PBEsol predicts that TiBiRu2O6 in No. 146 (ε_biax = +2% in the (11-20) plane) has a magnetic moment per atom of 0.09 μB/atom.
PBEsol predicts that HgMnSSe in No. 8 has a magnetic moment per atom of 0.00 μB/atom.
PBE gives Mo6CoIr in No. 200 (ε_biax = +0.75% in the (111) plane) a magnetic moment per atom of 0.24 μB/atom.
PBEsol predicts that Li2MnFeO4 in No. 3 (+0.75% uniaxial strain parallel to [010]) has a magnetic moment per atom of 0.00 μB/atom.
PBEsol predicts that spinel Co3O4 (ε_biax = -1.5% in the (111) plane) (remark: not the ground state) has a magnetic moment per atom of 0.43 μB/atom.
WC gives goethite (HFeO2) in No. 62 (+1.5% uniaxial strain parallel to [100]) a magnetic moment per atom of 0.00 μB/atom.
PBEsol gives CuSnO2 in No. 74 (ε_biax = -1% in the (100) plane) a magnetic moment per atom of 0.07 μB/atom.
r2SCAN predicts that CoAg in R-3m has a magnetic moment per atom of 0.93 μB/atom.
PBE+U predicts that EuPd2Zn2Al in No. 191 has a magnetic moment per atom of 0.40 μB/atom.
revPBE predicts that CoCuRh4O8 in No. 216 (-2.25% uniaxial strain parallel to [001]) has a magnetic moment per atom of 0.26 μB/atom.
LDA predicts that CdMn2O3 in No. 12 (ferromagnetic) has a magnetic moment per atom of 1.65 μB/atom.
rev-vdW-DF2 predicts that WVS2Te2 in No. 187 has a magnetic moment per atom of 0.15 μB/atom.
HSE06 predicts that Na4CuPdF8 in No. 2 (biaxially strained by +2.4% in the (001) plane, cell otherwise fixed) has a magnetic moment per atom of 0.07 μB/atom.
PBEsol predicts that LiSbCr4O8 in No. 44 has a magnetic moment per atom of 0.00 μB/atom.
WC gives FeSi in No. 198 (fixed OsSi cell) a magnetic moment per atom of 0.52 μB/atom. When unstrained FeSi (phase not stated) is measured, the saturation moment per atom is 0.1 μB (5 K, disordered alloy, per Fe atom, magnetisation measurements).
r2SCAN gives LaSVO6 in No. 15 a magnetic moment per atom of 0.22 μB/atom.
LDA gives Cr5Te8 in No. 164 a magnetic moment per atom of 1.08 μB/atom. In experiments on CrTe1.6 (alloy, C2/m), the saturation moment per atom is 0.9231 μB (saturation magnetization).
PBEsol predicts that FeCrSiGe in No. 4 (ε_biax = -0.5% in the (100) plane) has a magnetic moment per atom of 0.31 μB/atom.
RPBE gives Cu2MnSnS4 in No. 121 (fixed Cu2MnSnSe4 cell) a magnetic moment per atom of 0.62 μB/atom. When unstrained Cu2MnSnS4 (I-42m) is measured, the saturation moment per atom is 0.5875 μB (in a saturating field, 1.4 K, vibrating-sample magnetometry).
PBEsol predicts that MoFeB2 in No. 26 (ε_biax = -2% in the (100) plane) has a magnetic moment per atom of 0.37 μB/atom.
PBE+U predicts that PbNiBO4 in Ccc2 has a magnetic moment per atom of 0.30 μB/atom.
PBE gives La2NiO4 in No. 139 a magnetic moment per atom of 0.12 μB/atom.
PBE predicts that Lu12Ni2In3 in No. 139 has a magnetic moment per atom of 0.00 μB/atom.
rev-vdW-DF2 predicts that As2FeAlO6 in No. 25 has a magnetic moment per atom of 0.50 μB/atom.
PBE predicts that Fe4CoPd in No. 6 has a magnetic moment per atom of 2.06 μB/atom.
revPBE predicts that Co2NiMn in No. 139 (fixed Co2NiAl cell) has a magnetic moment per atom of 1.73 μB/atom.
rev-vdW-DF2 predicts that W3VS5Se3 in No. 156 (ε_biax = +2% in the (0001) plane) has a magnetic moment per atom of 0.06 μB/atom.
PBEsol predicts that MnZnAsBr in No. 156 (external pressure of 4 GPa) has a magnetic moment per atom of 1.07 μB/atom.
rev-vdW-DF2 predicts that SnReSe4 in No. 164 (external pressure of 0.5 GPa) has a magnetic moment per atom of 0.15 μB/atom.
PBE gives MnPdPtNi in No. 47 (external pressure of 16 GPa) a magnetic moment per atom of 1.16 μB/atom.
WC predicts that PrAs in No. 225 has a magnetic moment per atom of 0.98 μB/atom.
PBE+D3(BJ) gives ZrVS4 in No. 187 (remark: doubtful) a magnetic moment per atom of 0.13 μB/atom.